We ran GGA-PBE on Sb2O3 [I213] and found that its formation energy from the elements is -1.21 eV per atom. As measured, Sb2O3 (phase not stated) has a formation enthalpy of -690.2 kJ/mol (298 K).
We ran r2SCAN meta-GGA on SrAl2Sn2 [P-3m1] and found that its formation energy from the elements is -0.32 eV per atom.
We ran r2SCAN meta-GGA on NaLi2YP2 [P-3m1] and found that its formation energy from the elements is -1.08 eV per atom.
We ran r2SCAN meta-GGA on orthorhombic Ga₂Se₄Sr [Cccm, orthorhombic] and found that its formation energy from the elements is -1.24 eV per atom.
We ran r2SCAN meta-GGA on tetragonal Ga₂Th [I4₁/amd, tetragonal] and found that its formation energy from the elements is -0.74 eV per atom. Experiment gives it a formation enthalpy of -165.3 kJ/mol, or -0.5711 eV/atom (298.15 K, high-temperature gallium solution calorimetry).
We ran r2SCAN+U on monoclinic K₂O₁₀V₅ [C2/m, monoclinic] and found that its formation energy from the elements is -2.46 eV per atom.
We ran r2SCAN+rVV10 on LiUI6 [C2] and found that its formation energy from the elements is -1.02 eV per atom.
We ran r2SCAN meta-GGA on tetragonal CdPd₂Zn [I4/mmm, tetragonal] (no spin) and found that its formation energy from the elements is -0.48 eV per atom.
When BaMg2Br6 [P-31m] is calculated with r2SCAN+rVV10, the formation energy from the elements is -1.94 eV per atom.
We ran GGA-PBE on hexagonal C₂MoSe₂Ti₃ [P6₃mc, hexagonal] (no spin) and found that its formation energy from the elements is -0.80 eV per atom.
When Sn16ICl8F55 [P4mm] is calculated with r2SCAN+rVV10, the formation energy from the elements is -2.44 eV per atom.
When monoclinic AlGaS₃ [Cc, monoclinic] is calculated with r2SCANh, the formation energy from the elements is -1.06 eV per atom.
We ran r2SCAN+U on orthorhombic F₇NiRh [Imma, orthorhombic] and found that its formation energy from the elements is -1.81 eV per atom.
When tetragonal Ni₄Ta [I4/m, tetragonal] is calculated with GGA-PBE, the formation energy from the elements is -0.26 eV per atom.
We ran GGA-PBE on orthorhombic CrF₅OZr [Cmcm, orthorhombic] and found that its formation energy from the elements is -3.05 eV per atom.
When BiTaO4 [Cmc21] is calculated with r2SCANh, the formation energy from the elements is -2.40 eV per atom.
We ran GGA-PBE on hexagonal Al₃Ni₂Y [P6/mmm, hexagonal] (no spin) and found that its formation energy from the elements is -0.64 eV per atom.
When tetragonal CoCrLiO₄ [P4₁22, tetragonal] is calculated with r2SCAN meta-GGA, the formation energy from the elements is -1.91 eV per atom.
When tetragonal Mg₅O₄Te [P4/nmm, tetragonal] is calculated with r2SCAN+rVV10, the formation energy from the elements is -2.42 eV per atom.
We ran GGA-PBE on monoclinic F₅Li₃Mn [Cc, monoclinic] and found that its formation energy from the elements is -2.69 eV per atom.
When Lu2BiGaO6 [Cmc21] is calculated with r2SCAN meta-GGA, the formation energy from the elements is -2.74 eV per atom.
When LiMnF4 [P21/c] is calculated with r2SCAN+U+rVV10, the formation energy from the elements is -2.94 eV per atom.
When Ca2NiH5 [Pmn21] is calculated with r2SCAN meta-GGA, the formation energy from the elements is -0.54 eV per atom.
When tetragonal PdSi₃Sr [I4mm, tetragonal] is calculated with GGA-PBE, the formation energy from the elements is -0.53 eV per atom.